Simulation summary

Q: What does r2SCAN meta-GGA give for rhombohedral Sn6GeAs7 (#148)?
A: The density is 6.71 g/cm³, the energy above competing phases is 63 meV/atom, the cohesive energy is 3.12 eV/atom and the states at Fermi level is 0.31 per eV per atom.

Task: estimate the HSE06 hybrid DFT result for β-MgMoO4 (C2/m).
Answer: calculated least direct gap 5.23 eV and calculated band gap with spin-orbit coupling 5.20 eV
In experiments on it, the band gap is 4.97 eV (single crystal, optical absorption edge) and the optical gap is 4.97 eV (the energy at which the edge's Urbach tails converge, from 100 to 500 K, by optical absorption, on a single crystal).

Task: estimate the ensemble Monte Carlo (on r²SCAN's valleys corrected by HSE06) result for CuAlS2 (Pna21) (bands: hse06, direction: fastest, kelvin: 500, field: 100, length: 50).
Answer: maximum drift velocity of electrons at 500 K 1.14 10⁷ cm/s, field at which electrons reach 90% of their maximum velocity at 500 K 51 kV/cm, field at the electrons' peak velocity at 500 K 74 kV/cm, fall of the electrons' velocity between the field of its maximum and twice that field at 500 K 22 %, drift velocity of electrons at 100 kV/cm and 500 K 1.08 10⁷ cm/s and mean energy of electrons at 100 kV/cm and 500 K 0.265 eV

Task: estimate the r2SCAN meta-GGA result for cubic Mn2Al3 intermetallic (#213).
Answer: density 4.54 g/cm³, energy above competing phases 92 meV/atom, cohesive energy 3.65 eV/atom and states at Fermi level 0.42 per eV per atom